| Compound | Symmetry | Case | Method | Remark | Result | experimental value |
|---|---|---|---|---|---|---|
| rock-salt SrS | - | - | PBEsol | - | volume 26.6 Å³ per atom | volume = 27.14 Å³/atom (diffraction) |
| CoNiSi4 | P4/mmm | at a pressure of 6 GPa | LDA | - | volume 12.0 Å³ per atom | - |
| In3P2As | C2221 | - | PBE | - | volume 27.3 Å³ per atom | - |
| In2ScAlN4 | Pm | biaxial ε∥ = +1%, (100) plane | PBEsol | - | energy relative to the unstrained cell 2.423 meV/atom; mean in-plane stress, positive in tension 2.934 GPa | - |
| MgZn2O3 | I-4m2 | under biaxial strain of +1% in the (100) plane, other dimensions fixed | SCAN | - | theoretical band gap 1.82 eV | MgZn2O3 (alloy, P63mc): band gap = 3.99 eV (film, optical transmission) |
| Bi5Sb3 | R3m | +1.6% uniaxial strain along [11-20], other dimensions held | r²SCAN+D4 | - | energy relative to the unstrained cell 2.047 meV/atom; uniaxial stress, positive in tension 1.260 GPa | - |
| AsNbO4 | Cmmm | - | PBEsol | - | bulk modulus 165 GPa | - |
| TiSn2S2Se4 | P3m1 | - | rev-vdW-DF2 | - | formation energy -0.64 eV per atom | - |
| CdPbSe2 | R-3m | - | LDA | without LO-TO splitting | highest zone-center phonon frequency 160 cm⁻¹ | - |
| GeHfO4 | F-43m | - | PBEsol | - | volume 25.1 Å³ per atom | GeHfO4 (I41/a): volume = 10.34 Å³/atom (diffraction) |
| Te3MoO12 | Im-3m | - | HSE06@PBE | - | theoretical band gap 2.01 eV | - |
| CrFe3P2 | Pm | - | PBE | - | net magnetic moment 0.15 μB per atom | - |
| Pd3AuCuSn | P3m1 | - | PBE | - | volume 16.2 Å³ per atom | - |
| TiVC | P3m1 | - | r2SCAN | - | formation energy -0.63 eV per atom | - |
| Nowotny–Juza LiZnP | - | ε_[110] = +2.25%, uniaxial | PBEsol | - | mean electron effective mass 0.32 electron masses | - |
| PbSiSb2 | R3m | - | LAK | doubtful: it includes the strain energy of another functional's geometry | formation energy 0.19 eV per atom | - |
| Ti2PtPdSi4 | Pm | biaxial ε∥ = -2.4%, (100) plane | MACE-MPA-0 (machine-learned potential) | doubtful: it relaxed to a cell whose proportions differ from the given one's by over 8% | energy relative to the unstrained cell 0.549 meV/atom; mean in-plane stress, positive in tension 1.520 GPa | - |
| tetragonal FeTe | P4/nmm | - | rev-vdW-DF2 | - | volume 21.1 Å³ per atom | FeTe (P63/mmc): volume = 17.67 Å³/atom (diffraction) |
| NiGeSTe | R3m | - | PET-OMat-S (machine-learned potential) | - | bulk modulus 68 GPa | - |
| B1 RbBr | - | biaxial ε∥ = -1%, (001) plane | PBEsol | - | lowest optical phonon at the zone centre (negative if imaginary) 82.88 cm⁻¹; mean electronic relative permittivity 2.610; long-wavelength refractive index (mean over directions) 1.616; birefringence (extraordinary less ordinary index) -0.004 | unstrained RbBr (Fm-3m): refractive index = 1.553 (powder, at 589 nm, grain immersion in white light); unstrained RbBr (rock-salt, Fm-3m): electronic permittivity = 2.33 (square of optical refractive index) |
| Mg2CdZnO4 | P4/mmm | biaxial ε∥ = +2%, (110) plane | PBE | - | volume 11.4 Å³ per atom | - |
| CoB | Pnma | at a pressure of 2.5 GPa | r2SCAN | - | volume 7.5 Å³ per atom | CoB (Pnma) at ambient pressure: volume = 7.86 Å³/atom (diffraction) |
| hcp Al | - | under +4.5% shear between [1-100] and [11-20] | r2SCAN | doubtful | energy relative to the unstrained cell 4.047 meV/atom | - |
| Ta2O5 | I4/mmm | - | GLLB-SC | - | theoretical smallest direct gap 3.780 eV | Ta2O5 (Amm2): band gap = 4.0 eV (powder, diffuse reflectance) |
| NbN | P63mc | - | r2SCAN | - | density of states within about 0.2 eV of the Fermi level 0.257 states/eV per atom; mean Fermi velocity 3.185 10⁵ m/s | - |
| rock-salt HgTe | - | - | PBEsol | - | volume 27.1 Å³ per atom | HgTe (F-43m): volume = 33.85 Å³/atom (diffraction) |
| orthorhombic SiSe2 | - | biaxial ε∥ = +0.75%, (001) plane | r²SCAN+D3(BJ) | - | lowest optical phonon at the zone centre (negative if imaginary) 49.06 cm⁻¹ | - |
| Y2Sc2InN5 | C2/m | - | PBEsol | - | mean electron effective mass 0.35 electron masses | - |
| berthierite (FeSb2S4) | - | - | PBE0 | - | theoretical smallest direct gap 2.708 eV | - |
| CoPdSi2 | P21 | +1% biaxial strain in the (001) plane | PBEsol | - | lattice constant a 4.636 Å; lattice constant b 4.658 Å; lattice constant c 4.549 Å; density 7.492 g/cm³; mean distance to the nearest neighbour 2.382 Å; shortest distance from Co to its first shell of neighbours 2.351 Å | - |
| anatase HfO2 | I41/amd | -1% biaxial strain in the (001) plane | r2SCAN | - | theoretical smallest direct gap 5.429 eV | unstrained HfO2 (phase not stated): smallest direct gap = 5.9 eV |
| Pt2Mo-type VNi2 | - | - | PBE | - | density of states within about 0.2 eV of the Fermi level 0.894 states/eV per atom; mean Fermi velocity 3.366 10⁵ m/s; Drude plasma energy (mean over directions) 5.192 eV; resistivity times mean free path, ρλ (mean over directions) 6.860 10⁻¹⁶ Ω m² | - |